{"formula": "CaRbF3", "sg": "Pm-3m", "xc": "PET-MAD-S 1.6+D3(BJ) (machine-learned potential)", "bulk modulus [GPa]": 55, "experiment": "bulk modulus = 50 GPa (295 K, high-pressure neutron powder diffraction)"}
{"formula": "ordered W0.5Mo0.5N", "sg": "No. 156", "xc": "MACE-MPA-0 (machine-learned potential)", "bulk modulus [GPa]": 203}
{"formula": "BaCd3O4", "sg": "No. 221", "xc": "PBE", "bulk modulus [GPa]": 96}
{"formula": "CoRhAgCu", "sg": "No. 1", "xc": "MACE-MPA-0 (machine-learned potential)", "bulk modulus [GPa]": 140}